Simulation summary

compound & space group & case & experiment & method & remark & result \\
\hline
ScGa$_{2}$AlO$_{6}$ & R3 & Zn incorporated on the Ga sublattice (site 2 of 2), site fraction 1/8 & - & GGA-PBE & - & lattice constant a 5.083 Å; lattice constant c 13.71 Å; mean distance from the doped site to its 6 nearest neighbours 2.094 Å; change in volume per atom 0.396 % \\
Ca2SiCO6 & R32 & - & - & GGA-PBE & - & lattice constant a 5.264 Å; lattice constant c 16.98 Å \\
CuAu-ordered GaAs$_{0.5}$Sb$_{0.5}$ & - & Te incorporated on the Sb sublattice, site fraction 1/8 & - & r²SCAN & - & lattice constant a 4.191 Å; lattice constant c 5.932 Å; mean distance from the doped site to its 4 nearest neighbours 2.722 Å; change in volume per atom 1.253 % \\
trigonal Te & P3$_{1}$21 & - & a = 4.46, c = 5.93 Å (A8) & PBE+D3(BJ) & - & lattice constant a 4.298 Å; lattice constant c 5.955 Å \\
orthorhombic tridymite (SiO$_{2}$) & C222$_{1}$ & - & a = 5.034, b = 8.755, c = 8.212 Å (diffraction, on the paper's own axes), density 2.26 g/cm³ (α-tridymite) & GGA-PBE & - & lattice constant a 5.042 Å; lattice constant b 8.898 Å; lattice constant c 8.397 Å; density 2.119 g/cm³; mean distance to the nearest neighbour 1.620 Å; shortest distance between two atoms 1.616 Å \\
In3Al2As4Sb & Cm & - & - & GGA-PBE & - & lattice constant a 7.451 Å; lattice constant b 4.304 Å; lattice constant c 17.87 Å \\
NbW$_{2}$MoS$_{8}$ & P3m1 & - & - & PBE+D3(BJ) & - & lattice constant a 3.187 Å; lattice constant c 24.05 Å \\
rutile TiO$_{2}$ & P4$_{2}$/mnm & Zr incorporated on the Ti sublattice, site fraction 1/8 & - & GGA-PBE & - & lattice constant a 4.698 Å; lattice constant c 3.011 Å; mean distance from the doped site to its 6 nearest neighbours 2.091 Å; change in volume per atom 3.698 % \\
InTaS$_{2}$Se$_{2}$ & P2$_{1}$/c & - & - & GGA-PBEsol & - & lattice constant a 6.306 Å; lattice constant b 6.344 Å; lattice constant c 6.376 Å; density 6.778 g/cm³; mean distance to the nearest neighbour 2.484 Å; β of the conventional cell 95.85 ° \\
HfZrC2 & R-3m & Ti substituting for Hf, 1 in 7 & - & GGA-PBE & - & lattice constant a 3.296 Å; lattice constant c 16.14 Å; mean distance from the doped site to its 6 nearest neighbours 2.281 Å; change in volume per atom -1.180 % \\
ordered In$_{0.5}$Ga$_{0.25}$Al$_{0.25}$Sb & Pmm2 & - & - & DFT-LDA & - & lattice constant a 4.439 Å; lattice constant b 8.880 Å; lattice constant c 6.265 Å; density 5.469 g/cm³; mean distance to the nearest neighbour 2.684 Å; mean distance from Sb to its 4 nearest neighbours 2.718 Å \\
ordered Cd$_{0.5}$Zn$_{0.5}$Se$_{0.5}$Te$_{0.5}$ & R3m & Ga incorporated on the Cd sublattice, site fraction 1/7 & - & GGA-PBEsol & - & lattice constant a 4.306 Å; lattice constant c 20.99 Å; mean distance from the doped site to its 4 nearest neighbours 2.605 Å; change in volume per atom -0.040 % \\
CoNi$_{3}$Al$_{4}$ & Im$\bar{3}$m & B incorporated on the Al sublattice, site fraction 1/16 & - & GGA-PBEsol & - & lattice constant a 5.671 Å; mean distance from the doped site to its 8 nearest neighbours 2.303 Å; change in volume per atom -2.062 % \\
In2AlP2As & P3m1 & Si substituting for P (next to 3 Al and 1 In), 1 in 8 & - & GGA-PBE & - & lattice constant a 4.146 Å; lattice constant c 10.30 Å; mean distance from the doped site to its 4 nearest neighbours 2.505 Å; change in volume per atom 0.614 % \\
ordered WS$_{0.75}$Se$_{1.25}$ & P3m1 & - & - & r2SCAN+D3(BJ) & - & lattice constant a 3.248 Å; lattice constant c 25.66 Å \\
RhCoAs & Pnma & - & a = 5.918, b = 3.746, c = 7.029 Å (diffraction, on the paper's own axes) & GGA-PBE & - & lattice constant a 5.949 Å; lattice constant b 3.788 Å; lattice constant c 7.009 Å; density 9.957 g/cm³; mean distance to the nearest neighbour 2.360 Å; shortest distance between two atoms 2.303 Å \\
SrSnO$_{3}$ & R$\bar{3}$ & Al incorporated on the Sn sublattice, site fraction 1/6 & - & r²SCAN & - & lattice constant a 5.576 Å; lattice constant c 16.10 Å; mean distance from the doped site to its 6 nearest neighbours 1.965 Å; change in volume per atom -2.360 % \\
K$_{2}$TeO$_{3}$ & P$\bar{3}$ & - & a = 6.279, c = 7.069 Å (diffraction) & GGA-PBEsol & - & lattice constant a 6.283 Å; lattice constant c 6.976 Å; density 3.534 g/cm³; mean distance to the nearest neighbour 2.164 Å; mean distance from K to its 6 nearest neighbours 2.811 Å \\
B2 AlIr & - & - & a = 2.985 Å (B2) & r²SCAN & - & lattice constant a 2.994 Å \\
WMo$_{2}$S$_{6}$ & Cm & - & - & PBE+D3(BJ) & - & lattice constant a 15.07 Å; lattice constant b 3.154 Å; lattice constant c 7.021 Å; density 6.080 g/cm³; mean distance to the nearest neighbour 2.400 Å; β of the conventional cell 111.6 ° \\
Ge$_{2}$Si & F222 & Sb incorporated on the Si sublattice, -1% biaxial strain in the (110) plane (cubic {100}), 1 in 10 substituted & - & GGA-PBEsol & - & lattice constant a 5.551 Å; lattice constant b 5.732 Å; lattice constant c 16.58 Å; mean distance from the doped site to its 4 nearest neighbours 2.625 Å; change in volume per atom 1.581 % \\
ordered GaTe$_{0.25}$Se$_{0.75}$ & P3m1 & - & - & PBE+D3(BJ) & - & lattice constant a 3.853 Å; lattice constant c 16.20 Å \\
MgSe2 & P63/mmc & P substituting for Se, 1 in 16 & - & r²SCAN & - & lattice constant a 4.150 Å; lattice constant c 9.846 Å; mean distance from the doped site to its nearest neighbour 2.248 Å; change in volume per atom -0.929 % \\
Mg$_{2}$ZnPd & Fm$\bar{3}$m & - & - & GGA-PBE & - & lattice constant a 6.458 Å; density 5.435 g/cm³; mean distance to the nearest neighbour 2.796 Å; shortest distance between two atoms 2.796 Å \\
ScAl$_{5}$N$_{6}$ & C2/m & C incorporated on the N sublattice (site 2 of 2), site fraction 1/18 & - & r²SCAN & - & lattice constant a 5.067 Å; lattice constant b 8.793 Å; lattice constant c 5.072 Å; mean distance from the doped site to its 6 nearest neighbours 2.085 Å; change in volume per atom 0.882 % \\
WZ GaAs & - & Fe incorporated on the Ga sublattice, 25% Fe doping & - & GGA-PBEsol & doubtful & lattice constant a 3.942 Å; lattice constant c 6.520 Å; mean distance from the doped site to its 4 nearest neighbours 2.365 Å \\
Si$_{2}$N$_{2}$O & Cmc2$_{1}$ & B incorporated on the Si sublattice, site fraction 1/12 & - & GGA-PBE & - & lattice constant a 8.894 Å; lattice constant b 5.491 Å; lattice constant c 4.861 Å; mean distance from the doped site to its 4 nearest neighbours 1.563 Å; change in volume per atom -2.520 % \\
CdAs2 & I4122 & - & a = 7.95, c = 4.68 Å (tetragonal), density 5.8 g/cm³ (directly measured) & r²SCAN & - & lattice constant a 8.051 Å; lattice constant c 4.712 Å; density 5.704 g/cm³; mean distance to the nearest neighbour 2.537 Å; mean distance from As to its 4 nearest neighbours 2.584 Å \\
NbSiC2 & P3m1 & As substituting for C (next to 4 Si), 1 in 16 & - & GGA-PBE & - & lattice constant a 3.266 Å; lattice constant c 11.13 Å; mean distance from the doped site to its 4 nearest neighbours 2.285 Å; change in volume per atom 4.087 % \\
Al2SiO5 & Pnnm & - & a = 7.793, b = 7.897, c = 5.556 Å (diffraction, on the paper's own axes) & GGA-PBEsol & - & lattice constant a 7.798 Å; lattice constant b 7.918 Å; lattice constant c 5.584 Å \\
YIr$_{2}$Si$_{2}$ & I4/mmm & - & a = 4.048 Å (ThCr2Si2-type (low-temperature polymorph), 300 K, powder XRD) & r²SCAN & - & lattice constant a 4.062 Å; lattice constant c 9.934 Å \\
Ti$_{3}$Si$_{3}$N$_{8}$ & P$\bar{6}$ & Al incorporated on the Ti sublattice, site fraction 1/6 & - & GGA-PBEsol & - & lattice constant a 8.030 Å; lattice constant c 3.013 Å; mean distance from the doped site to its 4 nearest neighbours 1.862 Å; change in volume per atom -0.727 % \\